| crystal | symmetry | case | functional | remark | result | measured |
|---|---|---|---|---|---|---|
| VMn2Co(110) surface | Fm-3m | 8.0 Å thin film | DFT (PBEsol) | doubtful | density of electronic states g(E) within roughly 0.2 eV on either side of the Fermi level 1.025 states/eV per atom; spin polarisation near the Fermi level 2.27 %; largest single-site spin moment (m_max) 2.589 Bohr magnetons | - |
| La4AuBr5(010) surface | C2/m | 4.1 Å thin film | DFT (PBEsol) | - | surface energy γ 0.54 J/m² | - |
| La3Ga2Ge4(010) surface | C2/m | 8.5 Å thin film | r2SCAN meta-GGA | - | computed band gap E_g 0.00 eV | - |
| Rb2AgPS4(001) surface | P-1 | 10.1 Å thin film | HSE06 hybrid DFT | - | computed band gap E_g 3.37 eV | bulk Rb2AgPS4 (P-1): band gap = 2.6 eV (298 K, diffuse reflectance) |
| Ba2SrS3(10-10) surface | P-3m1 | 11.4 Å thin film | HSE06 hybrid DFT | - | computed minimum direct energy gap 2.221 eV | - |
| La2AgGa10 | C2/m | - | r2SCAN meta-GGA | - | E_f -0.45 eV per atom | - |
| Pt5Pd2Zn | I4/mmm | Ir substituting for Pt (next to 8 Pt and 4 Zn), 1 in 25 | PET-OMat-S (machine-learned potential) | - | energy of substitution 0.38 eV | - |
| Hf2VSe3Te3 | Cm | sheet, 1 layer | HSE06+D3(BJ) | - | computed band gap E_g 0.00 eV | - |
| Sc2Ni3Si | P63/mmc | (10-10) surface, 12.8 Å film | DFT (PBEsol) | - | surface energy γ 2.06 J/m² | - |
| W5Si3 | C2/c | substitutional Hf on the W site (15-fold site), site fraction 1/20 | WC | - | density of electronic states g(E) within roughly 0.4 eV on either side of the Fermi level 0.518 states/eV per atom | - |
| La3Pt2NiZnSn2 | Amm2 | - | HSE06 hybrid DFT | doubtful: it includes the strain energy of another functional's geometry | E_f -0.98 eV per atom | - |
| CoSeS | P3m1 | two-dimensional (2D) nanosheet, 3 monolayers | DFT-LDA | doubtful | work function Φ 5.47 eV | - |
| Ho2Fe6BC3 | P-6m2 | - | r2SCAN meta-GGA | doubtful: it relaxed to a cell whose proportions differ from the given one's by over 8% | density of electronic states g(E) within roughly 0.4 eV on either side of the Fermi level 0.969 states/eV per atom; spin polarisation near the Fermi level -69.82 %; largest single-site spin moment (m_max) 3.519 Bohr magnetons; energy relative to the composition-weighted average of HoFe3B2 and HoFe3C2 in their P6/mmm forms 4.845 meV atom⁻¹ | - |
| MgTiPt6 | P4/mmm | W substituting for Ti, 1 in 4 | r2SCAN meta-GGA | - | a-axis lattice constant 3.930 angstrom; cell length c 7.827 angstrom; avg. dopant–NN distance (12 neighbors) 2.742 angstrom; relative change in volume per atom 0.327 % | - |
| GaAl2As2Sb | Imm2 | - | r2SCAN meta-GGA | - | computed largest gap near E_F 1.366 eV; computed E_gap (HOMO-LUMO) 1.366 eV | - |
| Ba8Pd3P | R-3m | S substituting for P, 1 in 4 | HSE06 hybrid DFT | - | density of electronic states g(E) within roughly 0.4 eV on either side of the Fermi level 0.640 states/eV per atom | - |
| Pd3Ni5 | R-3m | substitutional Mn on the Ni site (next to 12 Ni), 5% Mn substitution | DFT (PBEsol) | - | a-axis lattice constant 2.614 angstrom; cell length c 49.65 angstrom; avg. dopant–NN distance (12 neighbors) 2.536 angstrom; relative change in volume per atom 0.479 % | - |
| MgZr3 | Pmmn | neutral Mg self-interstitial, 32 atoms/cell | HSE06 hybrid DFT | - | density of electronic states g(E) within roughly 0.4 eV on either side of the Fermi level 0.719 states/eV per atom | - |
| Y3SnTe2 | Immm | - | DFT (PBEsol) | - | E_f -1.26 eV per atom | - |
| ZnSe | Cmc21 | - | r2SCAN meta-GGA | - | atomic volume 22.8 Å³/atom | ZnSe (F-43m): volume = 22.76 Å³/atom (diffraction) |
| Sr2HgAsSb(110) surface | Cmc21 | 8.8 Å thin film | BEEF-vdW | doubtful: it includes the strain energy of another functional's geometry | surface energy γ 0.68 J/m² | - |
| Au6Ag5Sn | C2/m | - | SevenNet-l3i5 (machine-learned potential) | - | E_f -0.05 eV per atom | - |
| NbMnPd2 | P4/mmm | substitutional vanadium on the Nb site, site fraction 1/8 | r2SCAN meta-GGA | doubtful | density of electronic states g(E) within roughly 0.4 eV on either side of the Fermi level 0.474 states/eV per atom; spin polarisation near the Fermi level -80.46 %; total spin magnetic moment of the cell 14.77 Bohr magnetons; largest single-site spin moment (m_max) 3.648 Bohr magnetons | - |
| In6GaNAs6 | P1 | neutral As vacancy (site 4 of 6), 42 atoms/cell | HSE06 hybrid DFT | - | computed E_gap (HOMO-LUMO) 0.000 eV | - |